Simulation summary

| crystal | symmetry | case | theory | bulk modulus [GPa] | measured |
|---|---|---|---|---|---|
| Ca2CrNiO6 | P4/mmm | - | PET-OMat-S (machine-learned potential) | 128 | - |
| Cd3ZnS4 | P-43m | - | PBEsol+D3(BJ) | 71 | - |
| TlBiS$_{2}$ | P6$_{3}$/mmc, hexagonal | on the lattice of TlInS2 | SevenNet-0 (machine-learned potential) | 64 | TlBiS2 (R-3m): bulk modulus = 37.65 GPa (powder, equation of state under pressure) |
| L12 CuPt$_{3}$ | Pm$\bar{3}$m, cubic | - | PET-OMat-S (machine-learned potential) | 216 | - |
| InBN$_{2}$ | P$\bar{4}$m2, tetragonal | - | DFT (LDA) | 229 | - |
| B20 RuSi | - | - | DFT-PBE | 206 | - |
| Y$_{2}$TaNbO$_{8}$ | C2, monoclinic | - | MACE-MPA-0 (machine-learned potential) | 141 | - |
| CoZnO$_{2}$ | Cm, monoclinic | - | rigid-ion Morse (force field) | 133 | - |
| MgHgS$_{2}$ | P$\bar{4}$m2, tetragonal | - | DFT-PBEsol | 59 | - |
| Ru2MnPt3Ni2 | Cmmm | - | PET-OMat-S (machine-learned potential) | 162 | - |
| GeTi$_{2}$O$_{6}$ | C222, orthorhombic | - | rigid-ion Morse (force field) | 98 | - |
| HfNbC$_{2}$ | P4/mmm, tetragonal | - | AM05 | 290 | - |